Calculated properties

With hybrid DFT (HSE06), we obtain for Tl4I3F (No. 71) a theoretical least direct gap of 2.22 eV, a theoretical band gap with spin-orbit coupling of 1.96 eV and a theoretical least direct gap with spin-orbit coupling of 1.96 eV.

With hybrid DFT (HSE06), we obtain for Sr3AlSbO7 (I4mm) a theoretical least direct gap of 3.45 eV, a theoretical band gap with spin-orbit coupling of 2.87 eV and a theoretical least direct gap with spin-orbit coupling of 3.44 eV.

In experiments on BaCu2GeSe4 (P3121), the band gap is 1.88 eV (powder). In experiments on BaCu2GeSe4 (trigonal, P31), the band gap is 1.88 eV (single crystal). With hybrid DFT (HSE06), we obtain for BaCu2GeSe4 (I222) a theoretical least direct gap of 0.98 eV, a theoretical band gap with spin-orbit coupling of 0.99 eV and a theoretical least direct gap with spin-orbit coupling of 0.99 eV.

With DFT (r2SCAN), we obtain for BiAlO3 (No. 26) a theoretical least direct gap of 3.37 eV and a theoretical band gap with spin-orbit coupling of 2.65 eV.

Calculations on TlSbO3 (No. 163) with hybrid DFT (HSE06) yield a theoretical least direct gap of 3.28 eV, a theoretical band gap with spin-orbit coupling of 3.17 eV and a theoretical least direct gap with spin-orbit coupling of 3.22 eV.

With hybrid DFT (HSE06), we obtain for C3H3F3LiNO3S (P21/c) a theoretical least direct gap of 8.16 eV and a theoretical band gap with spin-orbit coupling of 8.14 eV.

With hybrid DFT (HSE06), we obtain for C12H16BrFN2Pd (No. 2) a theoretical least direct gap of 4.48 eV and a theoretical band gap with spin-orbit coupling of 4.39 eV.

With hybrid DFT (HSE06), we obtain for Cs2SnSe3 (C2/m) a theoretical least direct gap of 2.80 eV, a theoretical band gap with spin-orbit coupling of 2.75 eV and a theoretical least direct gap with spin-orbit coupling of 2.75 eV.

With hybrid DFT (HSE06), we obtain for Rb3KTe2 (No. 115) a theoretical least direct gap of 2.77 eV, a theoretical band gap with spin-orbit coupling of 2.54 eV and a theoretical least direct gap with spin-orbit coupling of 2.57 eV.

With hybrid DFT (HSE06), we obtain for SrTiAsO (No. 186) a theoretical least direct gap of 1.14 eV.

Calculations on Al2AsP (P-4m2) with hybrid DFT (HSE06) yield a theoretical least direct gap of 2.13 eV and a theoretical band gap with spin-orbit coupling of 1.85 eV.

With hybrid DFT (HSE06), we obtain for Cs2ReIBr5 (No. 107) a theoretical least direct gap of 2.74 eV.